In the lab, WN (P-6m2) shows a volume of 10.23 Å³/atom (diffraction).
Task: estimate the MACE-MPA-0 (machine-learned potential) result for WN (space group P6₃/mmc).
Answer: volume 10 Å³/atom

Measurements on Ta (P-421m) find a volume of 18.34 Å³/atom (diffraction).
Task: estimate the DFT (PBEsol) result for hexagonal close-packed Ta.
Answer: volume 18 Å³/atom

Measurements on KMgSb (P4/nmm) find a volume of 31.65 Å³/atom (diffraction).
Task: estimate the PET-OMat-S (machine-learned potential) result for KMgSb (space group P4/nmm).
Answer: volume 33 Å³/atom

Q: What does DFT-LDA give for NiSnV₂O₈ (space group C2/m)?
A: The volume is 12 Å³/atom.

Task: estimate the rigid-ion Morse (force field) result for Ba₂SnTiO₆ (space group P4/mmm) ((001) biaxial strain, ε = +1.6%).
Answer: volume 14 Å³/atom

Experimentally, unstrained MoSi2 (I4/mmm) has a volume of 13.42 Å³/atom (diffraction).
Task: estimate the DFT (PBE) result for α-MoSi₂ (uniaxial strain ε = +0.8% along [110]).
Answer: volume 14 Å³/atom

Task: estimate the DFT (PBEsol) result for Cs2CuSbF6 (space group P4/mmm) (at 2.5 GPa).
Answer: volume 17 Å³/atom

Task: estimate the r2SCAN meta-GGA result for Hf₃TaSi₈ (space group C222).
Answer: volume 16 Å³/atom

Q: What does DFT (PBEsol) give for WReO6 (space group P4/mbm)?
A: The volume is 13 Å³/atom.

Q: What does SevenNet-0 (machine-learned potential) give for ordered Sn₀.₇₅Si₀.₂₅ (space group P4̄m2)?
A: The volume is 32 Å³/atom.

When unstrained LiNbO3 (R3c) is measured, the volume is 10.62 Å³/atom (300 K, diffraction).
Task: estimate the DFT (PBEsol) result for LiNbO3 (space group Pna21) (-1.2% biaxial strain in the (001) plane).
Answer: volume 10 Å³/atom

Task: estimate the GFN1-xTB (tight binding) result for W2SSe3 (space group P3m1).
Answer: volume 18 Å³/atom

Task: estimate the GFN1-xTB (tight binding) result for LiAg₇ (space group Fm3̄m).
Answer: volume 18 Å³/atom

Task: estimate the DFT-LDA result for CoNiGeSi (space group P2₁) ((100) biaxial strain, ε = -0.5%).
Answer: volume 11 Å³/atom

Q: What does PET-MAD-S 1.6 (machine-learned potential) give for ordered InP₀.₂As₀.₈ (space group R3m)?
A: The volume is 28 Å³/atom.

Measurements on unstrained YTaO4 (P2/c) find a volume of 12.25 Å³/atom (diffraction).
Q: What does PET-OMat-S (machine-learned potential) give for M'-YTaO4 (space group P2/c) (+2% uniaxial strain along [010])?
A: The volume is 13 Å³/atom.